Computed values

[PBEsol+SOC] Co₂FeSi in P4/mmm, no. 123: net magnetization = 1.03 μB per atom; vs experiment: Co2FeSi (Heusler L2_1, Fm-3m): saturation moment per atom = 1.5 μB (low temperature magnetometry)